Simulation summary

Experimentally, KI (Fm-3m) has a C44 of 3.64 GPa (ultrasonic pulse technique). rock-salt potassium iodide was studied in B3LYP, where its elastic modulus C33 equals 22.1 GPa, its elastic modulus C44 equals 4.2 GPa and its elastic modulus C66 equals 4.2 GPa.
ferroelectric sodium nitrite was studied in DFT (LDA), where its elastic modulus C33 equals 86.0 GPa, its elastic modulus C44 equals 14.4 GPa and its elastic modulus C66 equals 10.1 GPa.